First-principles data

compound; space group; theory; mean atomic volume [A^3/atom]; experiment
melilite-type Ba₂MgO₇Si₂; -; DFT (r2SCAN); 15.2; -
LaGeI; R-3m; vdW-DF-cx; 31.9; -
RhIr2Te5Se; Cm; DFT (r2SCAN); 23.4; -
As₄CsNi₄Sr; P4/mmm; DFT (PBE); 21.1; -
V5Ge3; I4/mcm; DFT (r2SCAN); 13.8; V5Ge3 (P63/mcm): volume 14.23 Å³/atom (diffraction)
CuPrSi; P6₃/mmc; DFT (r2SCAN); 20.7; volume 20.35 Å³/atom (diffraction)
BrCa₄ClSb₂; I4̄m2; DFT (r2SCAN); 30.7; -
COs₂SiY; Cmcm; DFT (r2SCAN); 15.2; -
Si₂Th; P6/mmm; r²SCAN+rVV10; 20.3; volume 19.35 Å³/atom (diffraction)
AlCu₂Mn Heusler alloy; Fm3̄m; DFT (r2SCAN); 12.9; volume 13.17 Å³/atom (diffraction)
CsIO₆Sb₄; P6/mmm; optB86b-vdW; 23.5; -
BaS₇W₂; C2; r²SCAN+rVV10; 33.0; -
Cl₆Na₃Y; C2; r²SCAN+rVV10; 25.8; Cl6Na3Y (P21/c): volume 25.23 Å³/atom (293 K, diffraction)
BaMg2P2; P-3m1; r²SCAN+rVV10; 24.9; -
NaCl-type GeTh; -; DFT (r2SCAN); 28.3; volume 27.72 Å³/atom (diffraction)
ReGaSi; P4/nmm; DFT (r2SCAN); 13.6; -
defect chalcopyrite Al₂HgTe₄; -; HSE06+D3; 30.5; -
BaC₄CaN₄O₄; I4̄; DFT (r2SCAN); 17.1; -
CsInSiO4; Imm2; r²SCAN+rVV10; 18.3; -
Ba₂EuO₃; P3̄m1; DFT (r2SCAN); 19.3; -
GaNaO₂; R3̄m; DFT (r2SCAN); 10.2; GaNaO2 (Pna21): volume 13.12 Å³/atom (diffraction)
AcHRbSb; P4/nmm; r²SCAN+rVV10; 32.2; -
As₂Cs₃Y; Ibam; r²SCAN+rVV10; 42.2; -
Cl₂S₂Ta; C2/m; r²SCAN+rVV10; 21.5; -
alpha-CdCrO₄; -; DFT (r2SCAN); 14.3; volume 14.29 Å³/atom (diffraction)
Al₂NpPd₅; I4/mmm; DFT (r2SCAN); 16.1; -
AsLaZr; I4/mmm; r²SCAN+rVV10; 24.7; -
Ir₂W; C2/c; DFT (r2SCAN); 14.7; -
FO₂Pa; P3̄m1; DFT (PBE); 14.3; -
Cl₂La₂P; R3̄m; r²SCAN+rVV10; 28.8; -
GaTi4VO12; P1; r²SCAN+rVV10; 10.3; -
ThFeC2; Amm2; DFT (r2SCAN); 13.4; -